Compound; Symmetry; System; Functional; Result; experiment
Y3AlO; Pm-3m; -; BEEF-vdW; E_f -1.39 eV per atom; -
AlB7N8; No. 156; (0001) biaxial strain, ε = -0.5%; HSE06+BSE; "Eb (lowest direct exciton) 0.837 eV; energy of the first bright exciton 5.157 eV; 589 nm refractive index with excitonic contributions included 2.152"; -
ZnSe (zinc selenide); No. 180; -; r²SCAN+D3(BJ); E_f -0.67 eV per atom; ZnSe (stilleite, F-43m): formation enthalpy -163 kJ/mol
K2Te (potassium telluride); No. 225; uniaxial strain ∥ [001]: +1.5%; r²SCAN-L; volume per atom 45.1 Å³/atom; unstrained K2Te (Fm-3m): volume 45.15 Å³/atom (diffraction)